Simulation summary

* tetragonal NaYW2O8 (I-4, no. 82): r²SCAN average volume per atom 13 Å^3/atom
* rhombohedral OsPt4 (R-3m, no. 166): optB86b-vdW average volume per atom 15 Å^3/atom
* tetragonal MnTa2O6 (P4_2/mnm, no. 136): r²SCAN average volume per atom 12 Å^3/atom; vs measured: MnTa2O6 (Pbcn): volume = 11.71 Å³/atom (diffraction)
* tetragonal CuMg2InS4 (I-42m, no. 121): HSE06+D3 average volume per atom 21 Å^3/atom
* monoclinic Zn5In2Te8 (C2, no. 5): r2SCAN+rVV10 average volume per atom 31 Å^3/atom
* hexagonal NaFeO2 (P6_3/mmc, no. 194): r2SCAN+U average volume per atom 11 Å^3/atom; vs measured: NaFeO2 (Pna21): volume = 13.60 Å³/atom (diffraction)
* orthorhombic NbVW2 (Immm, no. 71): r²SCAN average volume per atom 16 Å^3/atom
* Bi2FeTe4 (Pnma): r²SCAN average volume per atom 32 Å^3/atom
* cubic Sr3ZnO (Pm-3m, no. 221): r²SCAN average volume per atom 27 Å^3/atom
* hexagonal TiCu5 (P-62m, no. 189): r²SCAN average volume per atom 12 Å^3/atom
* spinel ZnAl2S4: r2SCAN+rVV10 average volume per atom 18 Å^3/atom; vs measured: volume = 17.88 Å³/atom (diffraction)
* Sr2RuTaO6 (P4/mmm): r²SCAN average volume per atom 13 Å^3/atom